PBE gives NbHfO4 [P21/c, #14] an average volume per atom of 12.5 Å³/atom.
PBE predicts that Ga4PAsSb2 [P1] (Cm order with 54% unlike pairs) has an average volume per atom of 25.9 Å³/atom.
PBE+D3(BJ) gives ordered W0.5Mo0.5S2 [P-6m2, #187] an average volume per atom of 17.3 Å³/atom.
PBE+rVV10L predicts that NbTiCN [P4/mmm, #123] has an average volume per atom of 10.6 Å³/atom.
PET-OMat-S (machine-learned potential) gives TaAs (tantalum monoarsenide) [F-43m, #216] an average volume per atom of 24.5 Å³/atom.
PBE predicts that AlGaNP [R3m, #160] has an average volume per atom of 15.7 Å³/atom.
MACE-MPA-0 (machine-learned potential) predicts that double perovskite barium iron molybdenum oxide [Fm-3m, #225] has an average volume per atom of 13.8 Å³/atom. Experimentally, Ba2FeMoO6 (Fm-3m) has a volume of 13.13 Å³/atom (diffraction).
rev-vdW-DF2 predicts that NbFeS4 [P-6m2, #187] (under biaxial strain of +4.5% in the (0001) plane) has an average volume per atom of 18.8 Å³/atom.
LDA gives NiPtTi2Si4 [Pm, #6] (under biaxial strain of +1% in the (001) plane) an average volume per atom of 14.3 Å³/atom.
PBE predicts that MnCuSb [I-4m2, #119] (under biaxial strain of +1% in the (100) plane) has an average volume per atom of 19.0 Å³/atom.
GFN1-xTB (tight binding) gives TiO2-II [Pbcn] (-3% biaxial strain in the (010) plane) an average volume per atom of 8.9 Å³/atom. Experiment gives unstrained TiO2 (P42/mnm) a volume of 10.39 Å³/atom (diffraction).
RPBE gives Ba2TiSnO6 [Fm-3m] an average volume per atom of 14.2 Å³/atom.
PBEsol gives Fe (elemental iron) [Fm-3m, #225] (remark: doubtful) an average volume per atom of 9.8 Å³/atom. In the lab, Fe (Im-3m) shows a volume of 11.73 Å³/atom (diffraction).
PBE gives PtCoFeTi [P4mm, #99] (ε_[110] = +1%, uniaxial) an average volume per atom of 13.7 Å³/atom.
PBE+D3(BJ) gives PbSi4C7 [P-6, #174] (ε_[1-100] = +0.75%, uniaxial) an average volume per atom of 13.5 Å³/atom.
MACE-MPA-0 (machine-learned potential) gives ZrAl2SrO6 [R32, #155] (P = 16 GPa) an average volume per atom of 9.7 Å³/atom.